We ran revPBE+D3 on fluorite-type SrCl2 (Fm-3m) and found that its shear modulus (Hill average) is 14.49 GPa, its Young's modulus (Hill average) is 38.33 GPa, its elastic constant C11 is 70.87 GPa, its elastic constant C12 is 18.57 GPa and its elastic constant C44 is 9.55 GPa. When SrCl2 (Fm-3m) is measured, the shear modulus is 14.41 GPa (fluorite, 298 K, Hill average of single-crystal constants, Brillouin scattering elastic constants), the C11 is 70.2 GPa, the C12 is 16.4 GPa (195 K, ultrasonic pulse echo) and the C44 is 9.45 GPa (fluorite, single crystal, 300 K, ultrasonic).
When trigonal Sn2CuNi (P-3m1) is calculated with DFT-PBEsol, the formation energy is -0.2 eV per atom.
When trigonal HgCdS2 (P3m1) is calculated with Stillinger-Weber (force field), the volume is 25 Å³ per atom.
When rhombohedral GaScY2N4 (R-3m) is calculated with DFT-PBEsol, the elastic Debye temperature is 550.5 K.
When WVC (I-4m2) is calculated with DFT-PBEsol, the elastic constant C33 is 279.5 GPa, the elastic constant C44 is 127.6 GPa, the Poisson's ratio (Hill average) is 0.264, the longitudinal speed of sound in a polycrystal is 6.080 km/s, the transverse speed of sound in a polycrystal is 3.442 km/s and the elastic Debye temperature is 502.7 K.
We ran DFT (LDA) on rhombohedral InScN2 (R-3m) and found that its mean electron effective mass is 0.69 electron masses.
When L12 Ni3Ge is calculated with LDA+SOC, the mean Fermi velocity is 1.425 10⁵ m/s.
When cubic TiHf3C4 (Pm-3m) is calculated with DFT-r2SCAN, the density of states within about 0.4 eV of the Fermi level is 0.132 states/eV per atom.
When NaCl-type HgS is calculated with revPBE, the density of states within about 0.2 eV of the Fermi level is 0.434 states/eV per atom and the mean Fermi velocity is 5.549 10⁵ m/s.
We ran DFT-PBEsol on cubic AlSb (uniaxial [110] strain of -1.5%) and found that its density is 4.268 g/cm³, its mean distance to the nearest neighbour is 2.654 Å, its shortest distance from Al to its first shell of neighbours is 2.654 Å, its longest distance from Al to its first shell of neighbours is 2.664 Å and its mean transverse strain is 0.387 %. In the lab, unstrained AlSb (cubic, F-43m) shows a density of 4.26 g/cm³ (298 K).
When hcp Cd is calculated with DFT-PBEsol, the bulk modulus is 57 GPa. When Cd (P63/mmc) is measured, the bulk modulus is 46.7 GPa (hcp).
We ran DFT-PBEsol on hcp Y and found that its elastic constant C13 is 24.20 GPa, its elastic constant C33 is 83.34 GPa, its elastic constant C44 is 25.88 GPa, its Drude plasma energy (mean over directions) is 4.143 eV, its Drude plasma energy (in the basal plane) is 3.497 eV and its Drude plasma energy (along c) is 5.200 eV. Measurements on Y (P63/mmc) find a C13 of 20 GPa (α, single crystal), a C33 of 76.9 GPa (hexagonal, single crystal, 298 K, adiabatic) and a C44 of 24.31 GPa (hcp, single crystal, 300 K).
When ε-TaN (P-62m) is calculated with DFT-r2SCAN, the resistivity at 300 K is 11 μΩ cm. In experiments on it, the resistivity is 128 μΩ cm (ε).
We ran HSE06@PBE on tetragonal ZnMgO2 (P4/mmm) ([001]–[100] shear strain: +4.5%) and found that its computed band gap is 3.5 eV. Experiment gives Mg0.5Zn0.5O (alloy) a band gap of 4.5 eV (film).
We ran DFT-PBEsol on Ni3Y2S2 (R-3m) and found that its formation energy is -0.9 eV per atom.
When rhombohedral BAlN2 (R-3m) is calculated with DFT (LDA), the volume is 7 Å³ per atom.
We ran MACE-MPA-0 (machine-learned potential) on trigonal AlIn2P2As (P3m1) and found that its volume is 25 Å³ per atom.
We ran PET-MAD-S 1.6 (machine-learned potential) on AlB2-type HfB2 (P6/mmm) and found that its elastic constant C44 is 222.9 GPa, its Poisson's ratio (Hill average) is 0.098, its longitudinal speed of sound in a polycrystal is 6.421 km/s, its transverse speed of sound in a polycrystal is 4.286 km/s and its elastic Debye temperature is 652.3 K. As measured, it has a Poisson's ratio of 0.12 (polycrystal) and a Debye temperature of 550 K.
We ran SevenNet-l3i5 (machine-learned potential) on antiperovskite SnCa3N and found that its volume is 24 Å³ per atom.
We ran DFT (LDA) on cubic K2Te (Fm-3m) (-2% (001) biaxial strain) and found that its mean electron effective mass is 0.28 electron masses.
When cubic ZnMg3O4 (Pm-3m) (-2% (001) biaxial strain) is calculated with LDA (VWN), the mean electron effective mass is 0.29 electron masses.
We ran DFT-PBEsol on L12 SnPd3 (Pm-3m) and found that its longitudinal speed of sound in a polycrystal is 4.819 km/s, its transverse speed of sound in a polycrystal is 2.412 km/s and its elastic Debye temperature is 321.7 K.
We ran DFT-PBEsol on CrB-type NiB and found that its electron-phonon coupling constant λ is 0.226 and its electrons' mean free path at 300 K is 11.62 nm.
We ran DFT-PBEsol on hexagonal Mo3NbN4 (P-6m2) and found that its density of states within about 0.2 eV of the Fermi level is 0.338 states/eV per atom, its shear modulus (Hill average) is 235.8 GPa, its Young's modulus (Hill average) is 583.2 GPa, its elastic constant C11 is 630.8 GPa, its elastic constant C12 is 202.2 GPa and its elastic constant C13 is 223.0 GPa.